Computed values

## Rb2CaThSe4 (space group P2/m)
DD-PBE0 results
computed direct gap Eg,dir: 3.333 eV

## La3GaO (space group Pm-3m)
DFT-PBEsol results
N(E) within ~0.4 eV of EF: 0.693 states/eV per atom

## Zn2Mg3O5 (space group No. 166)
DFT-r2SCAN results
remark: without LO-TO splitting
maximum zone-center phonon frequency (no LO-TO splitting): 670 cm-1

## RhTi5 (space group No. 123)
DFT-PBEsol results
computed electronic band gap: 0.00 eV

## BaGeS2 (space group Pm)
DFT-r2SCAN results
E_form: -1.38 eV atom⁻¹

## Cu4IrTa (space group No. 216)
PET-OMat-S (machine-learned potential) results
cell volume per atom: 12.9 Å³/atom

## stannite CZTS, uniaxial ε_[100] = +2.25%, ε⊥ = 0
r²SCANh results
computed direct gap Eg,dir: 0.974 eV
total energy per atom referenced to zero strain: 3.168 meV per atom
applied uniaxial stress (σ > 0 for tension): 2.255 GPa

## MgPb4S5 (space group No. 166), under 0.5 GPa
HISS results
computed direct gap Eg,dir: 1.213 eV

## GdTeCl (space group No. 129)
DFT-r2SCAN results
second-order elastic constant C33: 123.8 GPa
second-order elastic constant C44: 30.21 GPa
largest local magnetic moment (spin contribution): 7.006 Bohr magnetons
Poisson's ratio (Hill): 0.285
vL (polycrystal): 4.005 km s⁻¹
isotropic aggregate VS: 2.198 km s⁻¹

## Y2SbO2 (space group I4/mmm)
DFT-HSE06 results
cell volume per atom: 19.5 Å³/atom

## Al2Co3Ta (space group No. 123)
TM results
N(E) within ~0.4 eV of EF: 0.539 states/eV per atom

## AuCaO2 (space group No. 12)
DFT-PBEsol results
harmonic average of the effective mass of holes over crystal directions: 0.598 mₑ
polycrystalline shear modulus in the Voigt-Reuss-Hill approximation: 39.41 GPa
Hill-averaged Young's modulus: 104.9 GPa
Poisson's ratio (Hill): 0.331
vL (polycrystal): 4.390 km s⁻¹

## AuAg2RbS2 (space group No. 12), (010) in-plane biaxial strain of -0.8%
DFT-PBEsol results
cell volume per atom: 27.2 Å³/atom

## TaBiSrBaO6 (space group No. 8)
r²SCAN+D3(BJ) results
harmonic average of the effective mass of holes over crystal directions: 0.483 mₑ

## LaSc2Ga3 (space group P4/mmm), +1.6% biaxial strain in the (001) plane, other dimensions held
HISS results
N(E) within ~0.2 eV of EF: 0.378 states/eV per atom
total energy per atom referenced to zero strain: 5.535 meV per atom
mean biaxial stress (tension positive): 2.453 GPa

## InCd2PN4 (space group No. 31)
r²SCAN+D4 results
lowest q = 0 optical phonon frequency ν_opt (minus sign if imaginary): 72.04 cm-1

## SnCaAg2Cl6 (space group No. 146), keeping the Ag2PbSnCl6 lattice
DFT-HSE06 results
computed electronic band gap: 4.42 eV

## TaScP2 (space group No. 141)
DFT-PBEsol results
E_form: -1.08 eV atom⁻¹

## AlGaBaSe4 (space group No. 125), (001) in-plane biaxial strain of +0.75%
MACE-MPA-0 (machine-learned potential) results
total energy per atom referenced to zero strain: 0.530 meV per atom
mean biaxial stress (tension positive): 0.367 GPa

## L12 Pt3V, ε_[001] = -1.5%, uniaxial
DFT-PBEsol results
remark: doubtful
Fermi-surface average of vF: 2.510 10⁵ m/s

## CuAgBa2 (space group No. 160), -3% (11-20) biaxial strain, out-of-plane dimension fixed
DFT-r2SCAN results
mean nearest-neighbour (NN) spacing: 2.972 Å
minimum first-shell coordination distance d_min of Ba: 3.323 Å
maximum first-shell bond length around barium: 3.408 Å

## Al2Cu2NiIrW2 (space group No. 115), keeping the Ti2IrNiCu2Al2 lattice
DFT-PBEsol results
computed electronic band gap: 0.00 eV

## pyrochlore lutetium stannate
DFT-r2SCAN results
remark: without LO-TO splitting
maximum zone-center phonon frequency (no LO-TO splitting): 764 cm-1

## HgLi2GeTe4 (space group No. 121)
DFT-PBEsol results
remark: doubtful
effective mass of electrons: 0.09 mₑ

## Cr4NbHf (space group No. 216)
MACE-MPA-0 (machine-learned potential) results
bulk modulus K: 202 GPa

## HfBa2S2Se2 (space group No. 139), (001) in-plane biaxial strain of -1.2%
DFT-HSE06 results
lattice strain perpendicular to the (001) planes: 0.636 %

## VS (space group P-6m2)
optB88-vdW results
cell volume per atom: 13.4 Å³/atom
lab value: VS (P63/mmc): volume 14.21 Å³/atom (diffraction)

## MgLiCsO2 (space group No. 12)
MACE-MPA-0 (machine-learned potential) results
remark: without LO-TO splitting
maximum zone-center phonon frequency (no LO-TO splitting): 547 cm-1

## K2SrS2 (space group No. 164)
r²SCAN+rVV10 results
crystal density: 2.567 g/cm3
mean nearest-neighbour (NN) spacing: 3.027 Å
lattice parameter a: 4.668 Å
cell length c: 7.883 Å
average distance from the K site to the atoms in its nearest-neighbour shell: 3.001 Å

## Sc3S2 (space group No. 166)
DFT-r2SCAN results
E_form: -1.72 eV atom⁻¹

## monoclinic TaBiBa2O6
DFT-HSE06 results
computed electronic band gap: 3.53 eV
lab value: TaBiBa2O6 (R-3): band gap 3.2 eV (film, 40 nm, optical absorption)

## niobium disulfide (NbS2) (space group No. 12)
SCAN+rVV10 results
N(E) within ~0.4 eV of EF: 0.509 states/eV per atom